Task: estimate the HISS result for Mo1 S2 Te2 W1 (#160).
Answer: calculated max. energy gap near EF 0.692 eV and calculated E_LUMO − E_HOMO 0.692 eV

Task: estimate the EV93 result for the (010) facet of Ge1 Rh1 Sc1 (#62) (6.2 Å thick film).
Answer: density of electronic states g(E) within roughly 0.2 eV on either side of the Fermi level 0.609 states/eV per atom

Q: What does HSE06 hybrid DFT give for a sheet of CuF3?
A: The calculated max. energy gap near EF is 3.781 eV and the highest spin moment of any atom is 1.284 μB.

Q: What does HSE06 hybrid DFT give for O substituting for S (site 2 of 4) in Ag2ZnSiS4 (Pc) (1 in 16)?
A: The substitution energy E_sub is -1.6 eV.

Task: estimate the DFT (PBEsol) result for Cr1 Ge1 Mn2 N1 (#140) (remark: doubtful).
Answer: density of electronic states g(E) within roughly 0.2 eV on either side of the Fermi level 0.629 states/eV per atom, spin polarization near the Fermi level -40.51 %, polycrystalline shear modulus in the Voigt-Reuss-Hill approximation 119.9 GPa, Young's modulus (Voigt–Reuss–Hill average) 306.1 GPa, C11 452.8 GPa and C12 145.5 GPa

Q: What does r2SCAN meta-GGA give for neutral v_N (site 1 of 7) in Al1 In2 N7 Sc4 (#44) (28-atom cell, μi = μi(pure element))?
A: The formation energy E_f is 3.4 eV.

Q: What does HSE06+D3(BJ) give for Br6 Hf1 V1 (#162)?
A: The calculated max. energy gap near EF is 2.272 eV, the calculated E_LUMO − E_HOMO is 2.272 eV and the highest spin moment of any atom is 2.589 μB.

Task: estimate the HSE06 hybrid DFT result for Cu_Ni (site 2 of 7) in Ge5 Ni7 Pt1 Si3 (#6) (1 out of 14) (remark: doubtful: it includes the strain energy of another functional's geometry).
Answer: substitution energy E_sub 1.2 eV

Task: estimate the WC result for MgCoO3 (R-3).
Answer: highest spin moment of any atom 0.725 μB

Q: What does r2SCAN+rVV10 give for neutral v_Cd (site 3 of 7) in Cd7 S5 Se3 Zn1 (#156) (48-atom host supercell) (remark: doubtful: the moment doesn't fit the electron count, so bands are partly filled on this k-mesh)?
A: The total magnetization of the cell is 0.812 μB and the highest spin moment of any atom is 0.150 μB.

Q: What does r2SCAN meta-GGA give for a neutral Ca vacancy in CaNiSi3 (I4mm) (25-atom cell)?
A: The density of electronic states g(E) within roughly 0.4 eV on either side of the Fermi level is 0.303 states/eV per atom.

Q: What does HSE06 hybrid DFT give for the (110) facet of Al3 Ni1 Rh2 (#123) (8.4 Å thick film) (remark: doubtful: it includes the strain energy of another functional's geometry)?
A: The surface energy γ is 1.9 J/m^2.

Q: What does r2SCAN meta-GGA give for the (010) facet of Bi1 In1 Se3 (#62) (4.1 Å thick film)?
A: The surface energy γ is 0.2 J/m^2.

Q: What does BEEF-vdW give for Co1 Nb1 Si2 Ti1 (#12)?
A: The calculated band gap is 0.0 eV.

Q: What does MS0 give for the (100) facet of O3 Ti1 W1 (#12) (10.4 Å thick film)?
A: The density of electronic states g(E) within roughly 0.2 eV on either side of the Fermi level is 0.471 states/eV per atom.

Q: What does r2SCAN+rVV10 give for Ti_Ni in In3 Ni2 (#164) (1 out of 12)?
A: The density of electronic states g(E) within roughly 0.4 eV on either side of the Fermi level is 0.395 states/eV per atom.

Task: estimate the r2SCAN meta-GGA result for Ge1 Ti3 (#139).
Answer: unit cell dimension a 3.874 Å and cell parameter along the c axis 8.562 Å

Task: estimate the HSE06 hybrid DFT result for Cl_Te (site 4 of 5) in Hg3 Te5 Zn2 (#8) (1 out of 15).
Answer: calculated max. energy gap near EF 0.292 eV and calculated E_LUMO − E_HOMO 0.000 eV

Task: estimate the HSE06+D3(BJ) result for Hf_Zr (site 2 of 4) in S7 Se1 Zr4 (#156) (1 out of 12).
Answer: calculated max. energy gap near EF 1.240 eV and calculated E_LUMO − E_HOMO 1.240 eV

Task: estimate the DFT (PBEsol) result for Bi2 Cs3 Rb3 (#156).
Answer: unit cell dimension a 6.437 Å, cell parameter along the c axis 11.72 Å, D_calc 4.235 g/cm^3, mean nearest-neighbour (NN) spacing 3.801 Å and minimum nearest-neighbour distance 3.717 Å

Q: What does r2SCAN meta-GGA give for the (11-20) facet of Nb3 Sn2 V4 (#164) (4.5 Å thick film)?
A: The mean nearest-neighbour (NN) spacing is 2.500 Å, the distance between the top and bottom atomic planes of the slab is 2.962 Å and the minimum nearest-neighbour distance is 2.400 Å.

Q: What does r2SCAN+SOC give for Pt_Rh in In1 Rh1 Sr1 Zn1 (#160) (1 out of 8) (remark: doubtful: it includes the strain energy of another functional's geometry)?
A: The substitution energy E_sub is -0.8 eV.

Q: What does MACE-MPA-0 (machine-learned potential) give for Ni substituting for Pd in Y2RhPd (P4/mmm) (1 in 8)?
A: The substitution energy E_sub is 1.1 eV.

Task: estimate the DFT (PBEsol) result for Fe1 La4 Ni1 O8 (#12).
Answer: D_calc 7.120 g/cm^3, mean nearest-neighbour (NN) spacing 2.119 Å, unit cell dimension a 13.03 Å, b 5.226 Å, cell parameter along the c axis 5.466 Å and β (conventional cell) 90.40 deg

Q: What does HISS give for the (100) facet of Ag1 La1 Ni1 Si2 (#129) (8.3 Å thick film) (remark: doubtful: it includes the strain energy of another functional's geometry)?
A: The surface energy γ is 1.5 J/m^2.

Task: estimate the DFT (PBEsol) result for wurtzite CdSe.
Answer: average volume per atom 28 Å³/atom
Measurements on CdSe (P63mc) find a volume of 28.05 Å³/atom (diffraction).

Task: estimate the r2SCAN meta-GGA result for a neutral Sc vacancy (site 2 of 3) in Sc2Se3 (P-31c) (40-atom cell, Se-rich).
Answer: formation energy E_f 2.5 eV

Task: estimate the r2SCAN meta-GGA result for the (010) surface of MgZn2Se2Te (Cm) (4.2 Å film).
Answer: EA 2.9 eV

Task: estimate the r2SCAN meta-GGA result for Mn_Mo in rhombohedral MoB2 (1 out of 8).
Answer: unit cell dimension a 3.000 Å, cell parameter along the c axis 20.67 Å, mean distance between the dopant and its 10 nearest neighbours 2.291 Å and relative change in volume per atom -1.880 %

Q: What does OFR2 give for C1 Ge10 Si5 (#6)?
A: The density of electronic states g(E) within roughly 0.4 eV on either side of the Fermi level is 0.083 states/eV per atom.

Task: estimate the DFT (PBEsol) result for Li substituting for Cu in AgCuIn4 (Fmmm) (1 in 4).
Answer: density of electronic states g(E) within roughly 0.4 eV on either side of the Fermi level 0.362 states/eV per atom

Q: What does DFT (PBEsol) give for As1 Mg2 Sb3 (#36)?
A: The optical reflectance for 589 nm light is 38.85 %, the index of refraction n for 589 nm light is 3.699, the extinction coefficient κ (λ = 589 nm) is 1.454, the index of refraction n for 193 nm light is 0.914 and the extinction coefficient κ (λ = 193 nm) is 2.272.